Simulation summary

When m-O₂Zr is calculated with r²SCAN+D4, the a-axis lattice constant is 5.140 Å, the b-axis lattice constant is 5.223 Å, the c-axis length is 5.310 Å and the β angle is 99.31 °. Experimentally, it has a = 5.151, b = 5.212, c = 5.317 Å (high-resolution neutron powder diffraction, on the paper's own axes).
When γ-AlLiO₂ is calculated with BLYP, the a-axis lattice constant is 5.259 Å and the c-axis length is 6.306 Å. In the lab, it shows a = 5.169, c = 6.268 Å (γ).